Computed values

GGA-PBEsol run on MgCuP (P4/nmm) finished: bulk modulus = 100 GPa
HSE run on AlB3CaO7 (Cmme, #67) finished: lattice constant a = 7.949 Å, lattice constant b = 11.70 Å, lattice constant c = 4.368 Å [expt.: a = 7.967, b = 11.723, c = 4.372 Å (diffraction, on the paper's own axes)]